DFT results

Ba2FeO6W [Fm-3m] was studied in DFT (PBEsol), where its atomic volume equals 13.0 Å³ per atom. As measured, it has a volume of 13.46 Å³/atom (diffraction).

zirconium carbide (ZrC) [P6_3/mmc] (at 15 GPa) was studied in r2SCAN meta-GGA, where its atomic volume equals 12.3 Å³ per atom. In experiments on ZrC (Fm-3m) at ambient pressure, the volume is 12.98 Å³/atom (298 K, diffraction).

Within GFN1-xTB (tight binding), Ge6Si3Sn5 [R3m] (-1% biaxial strain in the (0001) plane) is found to have an atomic volume of 26.4 Å³ per atom.

Within PET-OMAD-S (machine-learned potential), AlGaP2 [R3m] (+2.4% biaxial strain in the (0001) plane) is found to have an atomic volume of 21.0 Å³ per atom.

Within r2SCAN meta-GGA, Al2Ga2InN5 [R3m] is found to have an atomic volume of 11.8 Å³ per atom.

NbS3SeW [C2/m] was studied in GFN1-xTB (tight binding) (remark: doubtful: the cells may differ in a second way, such as a distortion that only some of them made, so their differences needn't come from the stated change), where its atomic volume equals 17.0 Å³ per atom.

CsLiNb2O6 [P4/mmm] was studied in DFT (PBEsol), where its atomic volume equals 12.9 Å³ per atom.

CdAlS2Cl [P2/m] was studied in r2SCAN meta-GGA, where its atomic volume equals 22.9 Å³ per atom.

Al2NP [P3m1] (+1% biaxial strain in the (0001) plane) was studied in AM05, where its atomic volume equals 15.2 Å³ per atom.

Within PBE+D2, gallium nitride (GaN) [P6_3/mmc] is found to have an atomic volume of 15.0 Å³ per atom. In the lab, GaN (P63mc) shows a volume of 11.52 Å³/atom (diffraction).

Pb2HfTiO6 [P4mm] (-0.75% biaxial strain in the (100) plane) was studied in DFT (PBE), where its atomic volume equals 13.7 Å³ per atom.

Within SevenNet-0 (machine-learned potential), Ge2InNbO6 [Amm2] is found to have an atomic volume of 14.9 Å³ per atom.

Within PET-MAD-S 1.6+D3(BJ) (machine-learned potential), BiAlO3 [R-3] (at 4.5 GPa) is found to have an atomic volume of 12.9 Å³ per atom.

Within PBE+U, KNa7Ni2O6 [C2/m] is found to have an atomic volume of 15.9 Å³ per atom.

Within DFT (PBEsol), C2GeInRe6 [P4/mmm] is found to have an atomic volume of 13.7 Å³ per atom.

Within SevenNet-l3i5 (machine-learned potential), ilmenite-type MnSnO3 [R-3] (-0.75% biaxial strain in the (0001) plane) is found to have an atomic volume of 12.5 Å³ per atom. In the lab, unstrained MnSnO3 (R-3) shows a volume of 12.02 Å³/atom (diffraction).

Within optB88-vdW, tetragonal perovskite lead titanate (+1% biaxial strain in the (110) plane) is found to have an atomic volume of 13.2 Å³ per atom. In the lab, unstrained PbTiO3 (P4mm) shows a volume of 12.67 Å³/atom (158 K, diffraction).

Within r2SCAN+D3(BJ)-ATM, SiSn [P6_3mc] is found to have an atomic volume of 26.9 Å³ per atom.

Ir3NiSi4 [R3] was studied in MACE-MPA-0 (machine-learned potential), where its atomic volume equals 12.9 Å³ per atom.

Within r2SCAN+D3(BJ), 2H-SnS2 [P-3m1] (+1% uniaxial strain along [1-100]) is found to have an atomic volume of 23.0 Å³ per atom.

Hf2MoN4Zr [P4mm] (at 4 GPa) was studied in MACE-MPA-0 (machine-learned potential), where its atomic volume equals 11.4 Å³ per atom.

Al3Mo2 [Fmmm] was studied in DFT (PBE), where its atomic volume equals 16.0 Å³ per atom.

Within DFT (PBE), monoclinic hafnium oxide (+0.8% uniaxial strain along [010]) is found to have an atomic volume of 11.8 Å³ per atom. Experiment gives unstrained HfO2 (P21/c) a volume of 11.53 Å³/atom (diffraction).

ZnCd3S4 [Cm] (P1 order with 46% unlike pairs) was studied in MACE-MPA-0 (machine-learned potential), where its atomic volume equals 24.6 Å³ per atom.

Cd3S3Se2Zn2 [Cm] (+1.5% uniaxial strain along [001]) was studied in Stillinger-Weber (force field), where its atomic volume equals 24.0 Å³ per atom.

Within DFT (PBEsol), GeSSeSn [Amm2] (at 6 GPa) is found to have an atomic volume of 20.1 Å³ per atom.

CaCu2Si2 [I4/mmm] (at 2 GPa) was studied in DFT (PBEsol), where its atomic volume equals 15.6 Å³ per atom. Measurements on CaCu2Si2 (I4/mmm) at ambient pressure find a volume of 16.32 Å³/atom (diffraction).

A15 Mo3Al [Pm-3n] was studied in EAM (force field), where its atomic volume equals 16.5 Å³ per atom.

zincblende GeSi [F-43m] (+2.4% biaxial strain in the (110) plane) was studied in DFT (PBE), where its atomic volume equals 22.9 Å³ per atom.

Cl2MoP2W [P-6m2] was studied in rVV10, where its atomic volume equals 18.5 Å³ per atom.

CaCd2O8Zn5 [P3m1] was studied in DFT (PBEsol), where its atomic volume equals 13.4 Å³ per atom.

Within DFT (PBE), GeO6Zn5 [P3m1] is found to have an atomic volume of 13.0 Å³ per atom.